Formula; Symmetry; Case; measured; Method; Result
MgAl2O4 spinel; Fd-3m; temperature: 300, mass of: Mg, mass: 65.4; -; Boltzmann equation in the hybrid HSE06, with Mg's mass set to 65.4; "share of the lattice thermal conductivity that is tunnelling between modes at 300 K by the Boltzmann equation in HSE06, with one element's mass changed 3.59 %; share of the heat-carrying phonons' scattering that is by four-phonon collisions at 300 K by the Boltzmann equation in HSE06, with one element's mass changed 2.1 %; free path beyond which half of the heat is carried at 300 K by the Boltzmann equation in HSE06, with one element's mass changed 107.8 nm; lattice thermal conductivity along a at 300 K by the Boltzmann equation in HSE06, with one element's mass changed 30.97 W/(m K); lattice thermal conductivity along b at 300 K by the Boltzmann equation in HSE06, with one element's mass changed 30.97 W/(m K); lattice thermal conductivity along c at 300 K by the Boltzmann equation in HSE06, with one element's mass changed 30.97 W/(m K)"
ZnIn2TeSe3; P2/m; -; -; DFT-HSE06; theoretical band gap 1.47 eV
intermetallic Ag3Au2; P-1; -; -; r2SCAN, with independent particles; "film's extinction coefficient k at 193 nm 1.19; film's refractive index n at 193 nm 1.23"
tetragonal Mo5Si3; I4/mcm; -; volume 14.17 Å³/atom (diffraction); r2SCAN+rVV10; volume 14.1 Å³/atom
tetrarooseveltite (BiAsO4); -; -; BiAsO4 (phase not stated): formation enthalpy -795.21 kJ/mol (298.15 K); DFT-r2SCAN; formation energy -1.43 eV/atom
ZnInAsTe; R3m; -; -; DFT-HSE06; net magnetic moment 0.00 μB/atom
LaCu3S3 (lanthanum copper sulfide); R-3; (0001) surface; -; DFT-r2SCAN; surface energy 0.45 J/m2
SrBi2O4 (strontium bismuth oxide); C2/m; -; -; Meep, on r2SCAN+rVV10 with the gap of HSE06; "wire-grid extinction ratio at 193 nm 52.9 dB; wire-grid transmittance at 193 nm 28 %"
Cu2AlSe3 (copper aluminum selenide); Cc; -; -; DFT-r2SCAN; "free path beyond which half of the heat is carried at 300 K by the Boltzmann equation in r2SCAN 150.7 nm; share of the heat-carrying phonons' scattering that is by four-phonon collisions at 300 K by the Boltzmann equation in r2SCAN 14.0 %"
Li2MgTiO4 (lithium magnesium titanium oxide); I-4m2; -; -; DD-r2SCANH; theoretical band gap 4.29 eV
intermetallic Cu2ZrGa; Fm-3m; -; -; DFT-r2SCAN; formation energy -0.33 eV/atom
FeCo3Ge (iron cobalt germanide); Cmcm; -; -; r2SCAN+rVV10, with independent particles; "film's extinction coefficient k at 365 nm 2.79; film's refractive index n at 365 nm 2.43"